Calculated properties

compound & space group & system & method & remark & result & observed \\
\hline
Ni$_2$BaSbAs & I4mm, No. 107 & - & DFT-PBEsol & - & mean density of states in a window of roughly ±0.2 eV centred on E$_F$ 0.717 states/eV per atom & - \\
CdMg$_3$O$_4$ & C2/m, No. 12 & - & DFT (LDA) & - & volume per atom 10 A^3/atom & - \\
InB$_3$P$_3$As & P3m1, No. 156 & - & HISS & - & softest optical mode frequency at q = 0 (negative if unstable) 39.53 cm⁻¹ & - \\
AgCa$_2$Sr & P4mm, No. 99 & - & DFT-HSE06 & - & calculated band-gap energy 0.0 eV & - \\
SnHfSe$_2$Te$_2$ & C2/m, No. 12 & (100) plane strained biaxially by -1% & mBEEF & - & mean density of states in a window of roughly ±0.2 eV centred on E$_F$ 0.421 states/eV per atom & - \\
TaPd2Al & P4/mmm & -1% biaxial strain in the (001) plane & MS0 & - & mean density of states in a window of roughly ±0.2 eV centred on E$_F$ 0.603 states/eV per atom; Fermi velocity averaged over the Fermi surface 5.198 10⁵ m/s; total energy per atom referenced to zero strain 2.150 meV atom⁻¹; average in-plane stress (tensile positive) -2.110 GPa & - \\
PdSr$_2$O$_3$ & Immm, No. 71 & - & GAM & - & volume per atom 16 A^3/atom & volume 15.05 Å³/atom (diffraction) \\
Pb$_2$Cs$_2$I$_4$ClBr & Amm2, No. 38 & - & DFT (LDA) & doubtful: it includes the strain energy of another functional's geometry & alloy formation enthalpy from the Amm2 parent compounds Cs$_2$Pb$_2$Cl$_5$Br and Cs$_2$Pb$_2$I$_5$Br 8.318 meV atom⁻¹ & - \\